Computed values

## SrO$_2$ (Cmcm), +2% equibiaxial strain in (001), other strain components zero
r²SCAN+D3(BJ) results
remark: without LO-TO splitting
highest optical phonon frequency at Γ: 871 1/cm
expt.: unstrained SrO2 (I4/mmm): highest zone-centre phonon 865 cm⁻¹ (powder, Raman)

## PdCoO$_2$ delafossite, +1.5% strain along the [1-100] axis, no transverse cell relaxation
GGA-PBEsol results
remark: without LO-TO splitting
highest optical phonon frequency at Γ: 676 1/cm
expt.: unstrained PdCoO2 (delafossite, R-3m): highest zone-centre phonon 730 cm⁻¹ (single crystal)